compound	symmetry	case	theory	remark	result	lab value
CuInSi2O6	R3	-	r2SCANh	doubtful	computed largest gap near E_F 1.601 eV	-
CsZn4P3	P4/mmm	-	r2SCAN	-	computed largest gap near E_F 0.378 eV; computed electronic gap between occupied and empty levels 0.378 eV	-
SnSi9	Cm	In dopant on a Si site (site 4 of 5), 1 out of 45	HSE06	-	computed largest gap near E_F 0.478 eV; computed electronic gap between occupied and empty levels 0.000 eV	-
CrVO4-type indium phosphate	Cmcm	Si dopant on an In site, 1 out of 6	r2SCAN-L	-	computed largest gap near E_F 2.720 eV; computed electronic gap between occupied and empty levels 0.000 eV	undoped InPO4 (orthorhombic, Cmcm): band gap = 4.5 eV
Zn6S2SeTe3	Cm	-	HSE06	-	computed largest gap near E_F 1.643 eV; computed electronic gap between occupied and empty levels 1.643 eV	-
K2SnTeO6	R3	-	rSCAN	-	computed largest gap near E_F 3.269 eV; computed electronic gap between occupied and empty levels 3.269 eV	-
PbGe2Br6	R-3m	neutral Pb-on-Ge antisite, 36-atom cell	HSE06	doubtful: the cells may differ in a second way, such as a distortion that only some of them made, so their differences needn't come from the stated change	computed largest gap near E_F 2.946 eV; computed electronic gap between occupied and empty levels 2.946 eV	-
Zn8S7Se	P-4m2	-	HSE06	-	computed largest gap near E_F 3.131 eV; computed electronic gap between occupied and empty levels 3.131 eV	-
Hg2Zn4S3Se3	P1	-	sX-LDA	-	computed largest gap near E_F 1.222 eV; computed electronic gap between occupied and empty levels 1.222 eV	-
Al5AsSb4	I-4	neutral vacancy on the Al sublattice (next to 4 Sb), 40-atom simulation cell	HSE06	doubtful	computed largest gap near E_F 1.008 eV; total spin magnetic moment of the cell 3 μB; highest spin moment of any atom 0.331 μB	-
CaZr2TeO8	Cmmm	Ba dopant on a Ca site, 1 out of 4	HISS+SOC	-	computed largest gap near E_F 4.832 eV; computed electronic gap between occupied and empty levels 4.832 eV	-
SrLuCuSe3	Cmcm	Zn dopant on a Cu site, 1 out of 6	PBEsol	-	computed largest gap near E_F 1.002 eV; computed electronic gap between occupied and empty levels 0.000 eV	-
Al4PAs2Sb	I-42m	Zn dopant on an Al site, 1 out of 16	PBEsol	-	computed largest gap near E_F 1.016 eV; computed electronic gap between occupied and empty levels 0.000 eV	-
AlBNP	P3m1	-	DSH	-	computed largest gap near E_F 2.259 eV; computed electronic gap between occupied and empty levels 2.259 eV	-
CdHgZn4S6	P3m1	-	HSE06	-	computed largest gap near E_F 1.967 eV; computed electronic gap between occupied and empty levels 1.967 eV	-
Cd5Zn3Se2Te6	R3m	neutral vacancy on the Cd sublattice (site 4 of 5), 48-atom simulation cell	r2SCAN+D4	doubtful: the moment doesn't fit the electron count, so bands are partly filled on this k-mesh	computed largest gap near E_F 0.347 eV; computed electronic gap between occupied and empty levels 0.000 eV	-
CaMnOS	Cmc21	neutral interstitial H, 32-atom simulation cell	r2SCAN	not the ground state	computed largest gap near E_F 1.016 eV; computed electronic gap between occupied and empty levels 1.016 eV	-
Zn2VO4	Imma	-	r2SCAN50	-	computed largest gap near E_F 6.854 eV; computed electronic gap between occupied and empty levels 6.854 eV; highest spin moment of any atom 0.867 μB	-
Ga2Al3As5	C2	-	PBEsol	-	computed largest gap near E_F 1.317 eV; computed electronic gap between occupied and empty levels 1.317 eV	-
hexagonal lithium peroxide	-	-	HSE06	-	computed largest gap near E_F 4.452 eV; computed electronic gap between occupied and empty levels 4.452 eV	optical gap = 3.0 eV (powder, 295 K, UV/Vis diffuse reflectance)
Pb7SSe5Te	Cm	neutral vacancy on the Se sublattice (site 1 of 5), 42-atom simulation cell	r2SCAN	-	computed largest gap near E_F 0.554 eV; computed electronic gap between occupied and empty levels 0.554 eV	-
InGa5S6	P3m1	Pb substituting for In, 1 in 4	HSE06+D3(BJ)	doubtful	computed largest gap near E_F 0.707 eV; total spin magnetic moment of the cell 0.500 μB; highest spin moment of any atom 0.118 μB	-
Pb3Sn3Se2Te4	Cm	Na dopant on a Pb site (site 3 of 3), 1 out of 9	r2SCAN	doubtful: the k-mesh, or the interpolation on it, may be too coarse	computed largest gap near E_F 0.497 eV; computed electronic gap between occupied and empty levels 0.000 eV	-
Sr2CdAs2	Cmc21	neutral vacancy on the As sublattice (8-fold site), 30-atom simulation cell	PBEsol	-	computed largest gap near E_F 0.538 eV; computed electronic gap between occupied and empty levels 0.016 eV	-
Rb2NaIrCl6	I4/m	neutral Cl vacancy (6-fold site), 30-atom cell	HSE06	-	computed largest gap near E_F 2.194 eV; computed electronic gap between occupied and empty levels 2.194 eV; total spin magnetic moment of the cell 1 μB; highest spin moment of any atom 0.682 μB	-
pyrite-type GeN2	-	Ta dopant on a Ge site, 1 out of 8	HSE06	-	computed largest gap near E_F 0.839 eV; total spin magnetic moment of the cell 1 μB; highest spin moment of any atom 0.484 μB	-
In3Ga3WO12	R3	neutral vacancy on the Ga sublattice, 38-atom simulation cell	HSE06	-	computed largest gap near E_F 2.064 eV; computed electronic gap between occupied and empty levels 2.064 eV; total spin magnetic moment of the cell 3 μB; highest spin moment of any atom 1.011 μB	-
CuCNS	P63mc	-	HSE06	-	computed largest gap near E_F 3.250 eV; computed electronic gap between occupied and empty levels 3.250 eV	band gap = 3.6 eV
InAl2Sb3	Pm	-	GW (G0W0 from r2SCAN)	-	computed largest gap near E_F 1.430 eV; computed electronic gap between occupied and empty levels 1.430 eV	-
germanium disulfide (GeS2)	I-42d	Re dopant on a Ge site, 1 out of 10	r2SCAN	-	computed largest gap near E_F 0.848 eV; computed electronic gap between occupied and empty levels 0.817 eV	undoped GeS2 (amorphous): optical gap = 3.07 eV (298 K, Tauc gap)
zinc oxide (ZnO)	F-43m	Ni dopant on a Zn site, 1 out of 27	PBEsol	-	computed largest gap near E_F 0.215 eV; computed electronic gap between occupied and empty levels 0.000 eV	undoped ZnO (zinc blende, F-43m): band gap = 3.27 eV
Mg2SnSiN4	I-42m	P substituting for N, 5% P	MGGAC	-	computed largest gap near E_F 1.779 eV; computed electronic gap between occupied and empty levels 1.779 eV	-